Simulation summary

According to PBE0@PBE, NaLaHf2O6 (P4/mmm) has a theoretical smallest direct gap of 6.297 eV.

At the PET-OMAD-S (machine-learned potential) level, trigonal Nb$_{4}$TaCN$_{4}$ (P3m1) (+4.5% shear strain between [11-20] and [0001]) shows an energy relative to the unstrained cell of 11.61 meV/atom and a shear stress of 7.567 GPa.

As measured, unstrained InSbNi2O6 (trigonal corundum-related Ni3TeO6 type, R3) has a = 5.217, c = 14.017 Å (295 K, hexagonal setting, X-ray powder diffraction). At the PBEsol level, rhombohedral InSbNi$_{2}$O$_{6}$ (R3) (-3% biaxial strain in the (0001) plane) shows a lattice constant a of 5.048 Å, a lattice constant c of 14.48 Å, a density of 7.016 g/cm³, a mean distance to the nearest neighbour of 1.995 Å, a shortest distance from In to its first shell of neighbours of 2.100 Å and a longest distance from In to its first shell of neighbours of 2.247 Å.

At the SevenNet-0 (machine-learned potential) level, rhombohedral ZrMg$_{2}$GeO$_{6}$ (R3) shows a bulk modulus of 139 GPa.

At the HSE06@PBE level, orthorhombic ordered Hf$_{0.75}$Zr$_{0.25}$O$_{2}$ (Amm2) (+3% uniaxial strain along [001]) shows a theoretical smallest direct gap of 6.512 eV.

According to PBEsol, a sheet of BiInBr6 (+2.4% biaxial strain in its plane) has a mean distance to the nearest neighbour of 2.719 Å, a height between the outermost atoms of 3.153 Å, a shortest distance from Br to its first shell of neighbours of 2.696 Å and a longest distance from Br to its first shell of neighbours of 2.879 Å.

At the MACE-MPA-0 (machine-learned potential) level, trigonal GaBN$_{2}$ (P3m1) shows a bulk modulus of 234 GPa.

At the r²SCAN level, monoclinic Lu$_{2}$KRbS$_{4}$ (C2/m) (remark: doubtful: it includes the strain energy of another functional's geometry) shows a formation energy of -2.14 eV/atom.

According to PBE, BaSrZr2O6 (P4/mmm) (+0.8% uniaxial strain along [100]) (remark: doubtful) has a hole mass (harmonic mean over directions) of 1.199 m_e.

According to PET-OMat-S (machine-learned potential), rhombohedral Mg$_{2}$Pd$_{2}$Y$_{3}$Li (R-3m) has an elastic constant C44 of 25.99 GPa.

According to HSE06, a two-dimensional crystal of tin dibromide has an electron affinity of 3.95 eV.

At the PET-MAD-S 1.6 (machine-learned potential) level, trigonal ordered CdSe$_{0.5}$Te$_{0.5}$ (P3m1) shows a volume of 32.0 Å³/atom.

According to r²SCAN, CoNiAl2 (P21) (-1% uniaxial strain along [100]) has a longest distance from Al to its first shell of neighbours of 2.875 Å and a mean transverse strain of 0.271 %.

According to PBEsol, rhombohedral AlVS$_{3}$ (R32) has a volume of 16.8 Å³/atom.

According to PBEsol, LiRuPb2 (Fm-3m) has a volume of 18.7 Å³/atom.

According to PET-OMat-S (machine-learned potential), trigonal Ni$_{2}$EuKAs$_{2}$ (P-3m1) has a volume of 22.2 Å³/atom.

At the PBE level, cubic Mo$_{3}$Ta (Pm-3m) shows a lowest optical phonon at the zone centre (negative if imaginary) of 98.76 cm⁻¹.

Experimentally, unstrained BaTiO3 (Pm-3m) has a band gap of 3.41 eV (thermal gap from high-temperature equilibrium conductivity (above 600 C), conductivity minimum vs PO2). At the B3LYP level, cubic barium metatitanate (Pm-3m) (-1% biaxial strain in the (001) plane) shows a theoretical smallest direct gap of 3.443 eV.

According to PBEsol, hexagonal thallium bismuth disulfide (P6$_{3}$/mmc) has a shear modulus (Hill average) of 21.73 GPa, a Young's modulus (Hill average) of 56.51 GPa, an elastic constant C11 of 75.34 GPa, an elastic constant C12 of 34.83 GPa and an elastic constant C13 of 33.77 GPa.

At the r²SCAN level, HfNbTi2O8 (Pmmm, orthorhombic) shows a lattice constant a of 3.063 Å, a lattice constant b of 6.620 Å, a lattice constant c of 6.713 Å, a density of 6.040 g/cm³ and a mean distance to the nearest neighbour of 2.002 Å.

When PtCo (tetragonal, P4/mmm) at ambient pressure is measured, the saturation moment per atom is 1.18 μB (low temperature). At the WC level, cubic PtCo (Pm-3m) (at 4 GPa) shows a net magnetic moment of 1.10 μB/atom.

According to PBE, orthorhombic Al$_{2}$Ga$_{2}$Sb$_{3}$As (Amm2) has a theoretical band gap of 0.25 eV.

According to PBEsol, Co4HfZrSi4 (Cmmm) (-1.5% biaxial strain in the (001) plane) has a longest distance from Co to its first shell of neighbours of 2.203 Å and a strain normal to the (001) plane of 0.987 %.

According to PET-OMAD-S (machine-learned potential), rhombohedral Li$_{4}$Au (R-3m) has a lowest optical phonon at the zone centre (negative if imaginary) of 39.19 cm⁻¹.

According to PET-OMat-S (machine-learned potential), tetragonal WO$_{2}$Cl (P4/mmm) (+0.8% biaxial strain in the (001) plane) has a volume of 19.1 Å³/atom.

According to PBE, rhombohedral Fe$_{4}$NiMgO$_{8}$ (R3m) (at 3 GPa) has a volume of 10.5 Å³/atom.

At the PBEsol level, trigonal YSc$_{2}$N$_{3}$ (P-3m1) (-0.5% biaxial strain in the (0001) plane) shows a density of states within about 0.2 eV of the Fermi level of 0.030 states/eV per atom, an energy relative to the unstrained cell of 0.929 meV/atom and a mean in-plane stress, positive in tension of -2.237 GPa.

According to r²SCAN, TiVO3 (R3c) (-2% biaxial strain in the (10-10) plane) has a lattice constant c of 13.76 Å, a density of 4.840 g/cm³, a mean distance to the nearest neighbour of 1.940 Å, a shortest distance from O to its first shell of neighbours of 1.918 Å, a longest distance from O to its first shell of neighbours of 2.109 Å and a strain normal to the (10-10) plane of 2.095 %.

In experiments on CaMgSi2O6 (C2/c), the static permittivity is 8.6 (diopside, at 1 MHz). At the LDA level, calcium magnesium disilicate diopside shows a static dielectric constant of 8.2.

At the LDA level, rhombohedral ordered CoGe$_{0.25}$Si$_{0.75}$ (R3) (+1% uniaxial strain along [0001]) shows an energy relative to the unstrained cell of 1.002 meV/atom and a uniaxial stress, positive in tension of 3.020 GPa.

According to PBEsol, SnSiO4 (P21) (-1.5% uniaxial strain along [001]) has a longest distance from O to its first shell of neighbours of 1.643 Å.

At the rVV10 level, orthorhombic Zr$_{2}$PbBaO$_{6}$ (Pmm2) (remark: doubtful) shows a hole mass (harmonic mean over directions) of 1.671 m_e.